DFT results

monoclinic B3P3N8 (Cc, monoclinic)
functional: HSE06
mean atomic volume: 8.2 A^3/atom

PtGe2 (Pnnm), no spin
functional: r2SCAN
density: 10.64 g/cm^3
cohesive energy per atom: 4.80 eV per atom
D(E_F): 0.341 per eV per atom

NiAs-type cobalt monoantimonide (P6_3/mmc, hexagonal)
functional: r2SCAN
density: 8.96 g/cm^3
formation energy ΔE_cp relative to the most competing phases: 70 meV/atom
D(E_F): 0.49 per eV per atom
measured: density 8.8 g/cm³ (hexagonal, 298 K)

monoclinic Mn2TiWO6 (P2_1/c, monoclinic)
functional: r2SCAN+U
incompressibility: 205 GPa

Mn2Te3 (P-31c), double counting: fixed, kelvin: 600
functional: r2SCAN+DMFT at 600 K with a fixed double counting
relative DMFT spectral weight of the magnetic ions at the poorer gap edge (taken as 0 for no gap or a gap set by a wide band): 0.00 %

orthorhombic Sr3MgGeP4 (Pnma, orthorhombic)
functional: r2SCAN
magnetic moment per atom: 0.00 μB/atom

cubic Yb2Si (Fm-3m, cubic), U: 9, valence: 2
functional: r2SCAN+U, with Yb²⁺ and U = 9 eV
top of the occupied 4f states (r2SCAN+U): -2.3 eV

SrNb (P-3m1)
functional: r2SCAN
magnetic moment per atom: 0.01 μB/atom

orthorhombic Au2GeMoO6 (C222_1, orthorhombic)
functional: r2SCAN
ΔE_f: -1.29 eV per atom

triclinic (NO2)Zr4(NO3)(PO4)(SO4)F11 (P1, triclinic)
functional: HSEsol
theoretical VBM–CBM gap: 4.41 eV

Fe4GaS8 (F-43m)
functional: PBEsol
mean atomic volume: 15.2 A^3/atom

rhombohedral InGaO2 (R-3m, rhombohedral)
functional: r2SCAN
theoretical VBM–CBM gap: 0.00 eV

Hf2ZrTaGaSi (C2)
functional: r2SCAN
density: 10.90 g/cm^3
cohesive energy per atom: 6.25 eV per atom
D(E_F): 0.377 per eV per atom

Hf2Mn3Al (P63/mmc), double counting: fixed, bands: pbesol, kelvin: 600
functional: PBEsol+DMFT at 600 K with a fixed double counting
relative DMFT spectral weight of the magnetic ions at the poorer gap edge (taken as 0 for no gap or a gap set by a wide band): 0.00 %

tetragonal HgCo4Te4 (I4/mmm, tetragonal)
functional: r2SCAN+rVV10
ΔE_f: 0.02 eV per atom

monoclinic YCuNiS4 (Pc, monoclinic)
functional: r2SCAN+rVV10
density: 4.60 g/cm^3
formation energy ΔE_cp relative to the most competing phases: 67 meV/atom
cohesive energy per atom: 4.74 eV per atom

hexagonal BaTa2Zn6 (P-6m2, hexagonal), non-spin-polarized
functional: r2SCAN
ΔE_f: -0.07 eV per atom

monoclinic germanium arsenide
functional: r2SCAN+rVV10
magnetic moment per atom: 0.00 μB/atom

orthorhombic Cs2TiS3 (Cmcm, orthorhombic), (311) slab
functional: r2SCAN+rVV10
E_surf: 0.32 J m-2

orthorhombic Ni4GeAs (Pnma, orthorhombic)
functional: r2SCAN
modulus of rigidity (G): 38 GPa
Young's modulus E: 107 GPa

hexagonal SrY2ZnO5 (P6_3/mmc, hexagonal)
functional: r2SCAN
mean atomic volume: 16.0 A^3/atom

orthorhombic Sr2Ru2O7 (Ima2, orthorhombic)
functional: r2SCAN
mean atomic volume: 13.0 A^3/atom

NbCrPt5 (Immm)
functional: r2SCAN
mean atomic volume: 15.2 A^3/atom

YBiCoO4(O2) (P-1)
functional: r2SCAN+U+rVV10
magnetic moment per atom: 0.06 μB/atom

TaNb7Mn16Sn8 (Fm-3m), (110) surface
functional: r2SCAN
E_surf: 1.38 J m-2

orthorhombic Mn2CoGa (Imm2, orthorhombic)
functional: r2SCAN
mean atomic volume: 13.1 A^3/atom

rhombohedral YAl3Se6 (R-3m, rhombohedral)
functional: r2SCAN+rVV10
ΔE_f: -1.09 eV per atom

tetragonal La5Mn3N8 (P4/mmm, tetragonal)
functional: r2SCAN
magnetic moment per atom: 0.00 μB/atom

α-NiS (P63/mmc)
functional: r2SCAN+rVV10
mean atomic volume: 13.9 A^3/atom
measured: volume 13.71 Å³/atom (300 K, diffraction)

triclinic In2Hf2(Se2)(P2Se6)Se4 (P-1, triclinic)
functional: r2SCAN+rVV10
ΔE_f: -0.65 eV per atom

rhombohedral LaAl4Si3 (R-3m, rhombohedral)
functional: PBEsol
ΔE_f: -0.20 eV per atom

Li3GeS2 (R-3m)
functional: r2SCAN
min ω_opt(Γ): 29 cm^-1
highest Γ-point phonon frequency without LO–TO splitting: 468 cm^-1